Simulation summary

We ran GGA-PBEsol on Sn₂Ag₅Hf (Pmm2) (+2% (100) biaxial strain) and found that its average volume per atom is 19.1 Å³ per atom.
When beta-Sn₃N₄ (+0.75% strain applied along the [0001] axis) is calculated with GGA-PBE, the average volume per atom is 17.2 Å³ per atom.
We ran GGA-PBEsol on MnCoSb4 (P2/m) (+1% uniaxial strain along [100]) and found that its average volume per atom is 20.2 Å³ per atom.
When Ge₂Sb₂Se₅ (P-3m1) is calculated with rev-vdW-DF2, the average volume per atom is 25.1 Å³ per atom.
In experiments on BaSe (Fm-3m), the volume is 35.94 Å³/atom (diffraction). We ran GGA-PBEsol on rock-salt BaSe (Fm-3m) and found that its average volume per atom is 35.3 Å³ per atom.
We ran GFN1-xTB (tight binding) on ordered W₀.₅Mo₀.₅S₁.₅Se₀.₅ (P3m1) (remark: doubtful: it relaxed to a cell whose proportions differ from the given one's by over 8%) and found that its average volume per atom is 17.7 Å³ per atom.
When spinel Rh₂CuSe₄ (under 15 GPa pressure) is calculated with PET-OMAD-S (machine-learned potential), the average volume per atom is 17.0 Å³ per atom.
When ordered In₀.₂₅Ga₀.₇₅N (Pm) is calculated with PET-OMAD-S (machine-learned potential), the average volume per atom is 12.4 Å³ per atom.
We ran GGA-PBE on AlInNAs (R3m) and found that its average volume per atom is 18.0 Å³ per atom.
We ran MACE-MPA-0 (machine-learned potential) on VTaN₂ (Imm2) and found that its average volume per atom is 10.0 Å³ per atom.
We ran GGA-PBEsol on CoZrGeSi (Pm) and found that its average volume per atom is 15.1 Å³ per atom.
When VTaO4 (P-4m2) is calculated with rev-vdW-DF2, the average volume per atom is 10.0 Å³ per atom.
In experiments on NaC (I41/acd), the volume is 18.12 Å³/atom (diffraction). We ran GGA-PBEsol on NaC (I4₁/acd) and found that its average volume per atom is 17.6 Å³ per atom.
Experiment gives unstrained NiSi (Pnma) a volume of 12.15 Å³/atom (diffraction). When MnP-type NiSi (Pnma) (+1.2% (001) biaxial strain) is calculated with GGA-PBEsol, the average volume per atom is 11.9 Å³ per atom.
In the lab, AlScO3 (Pnma) shows a volume of 9.30 Å³/atom (293 K, diffraction). When AlScO₃ (R3c) is calculated with PET-OMat-S (machine-learned potential), the average volume per atom is 10.0 Å³ per atom.
We ran PET-OMat-S (machine-learned potential) on SnRu₂PbO₆ (P4/mmm) and found that its average volume per atom is 12.6 Å³ per atom.
Experimentally, TiO2 (P42/mnm) has a volume of 10.41 Å³/atom (diffraction). We ran GFN1-xTB (tight binding) on TiO2 (P3221) and found that its average volume per atom is 17.0 Å³ per atom.
When AlInZn₂O₅ (P6₃/mmc) is calculated with r²SCAN+rVV10, the average volume per atom is 11.3 Å³ per atom.
In the lab, RuSrO3 (Pnma) shows a volume of 12.08 Å³/atom (diffraction). We ran SevenNet-0 (machine-learned potential) on tetragonal perovskite RuSrO₃ (I4/mcm) and found that its average volume per atom is 12.5 Å³ per atom.
In the lab, unstrained WO3 (P21/c) shows a volume of 13.24 Å³/atom (diffraction). When WO3 (P-421m) (+1% uniaxial strain along [110]) is calculated with GGA-PBEsol, the average volume per atom is 13.9 Å³ per atom.
In the lab, PbTe (Fm-3m) shows a volume of 33.36 Å³/atom (120 K, diffraction). We ran GGA-PBE on rock-salt PbTe (Fm-3m) and found that its average volume per atom is 35.4 Å³ per atom.
In the lab, C (Fd-3m) shows a volume of 5.67 Å³/atom (323 K, diffraction). We ran SCC-DFTB (tight binding) on BC8 C and found that its average volume per atom is 5.6 Å³ per atom.
As measured, ScGdO3 (Pnma) has a volume of 12.47 Å³/atom (diffraction). We ran GGA-PBE on ScGdO₃ (P3m1) and found that its average volume per atom is 13.0 Å³ per atom.
In the lab, SnRh2Ni (Fm-3m) shows a volume of 14.44 Å³/atom (diffraction). When L21 SnRh₂Ni is calculated with MACE-MPA-0 (machine-learned potential), the average volume per atom is 14.7 Å³ per atom.
We ran PBE+D3(BJ) on TiReS2Te2 (P-6m2) and found that its average volume per atom is 20.0 Å³ per atom.
When NbY (R-3m) is calculated with GGA-PBEsol, the average volume per atom is 22.3 Å³ per atom.
We ran PET-MAD-S 1.6 (machine-learned potential) on Ga₃PAs₂ (Cmc2₁) and found that its average volume per atom is 21.9 Å³ per atom.
When Co8Si3Ge (Pm) (no spin) is calculated with GGA-PBEsol, the average volume per atom is 10.4 Å³ per atom.
We ran LDA on InCuF₂Cl₂ (P4mm) and found that its average volume per atom is 15.5 Å³ per atom.
In the lab, ZnNaSb (P4/nmm) shows a volume of 24.61 Å³/atom (diffraction). We ran r²SCAN on ZnNaSb (P4/nmm) and found that its average volume per atom is 24.3 Å³ per atom.
When ordered In₀.₂₅Ga₀.₂₅Al₀.₅N (P-42m) is calculated with GGA-PBEsol, the average volume per atom is 12.0 Å³ per atom.
Experimentally, unstrained FePt3 (Pm-3m) has a volume of 14.42 Å³/atom (diffraction). We ran MACE-MPA-0 (machine-learned potential) on FePt₃ (P4/mmm) (+3.6% (001) biaxial strain) and found that its average volume per atom is 15.4 Å³ per atom.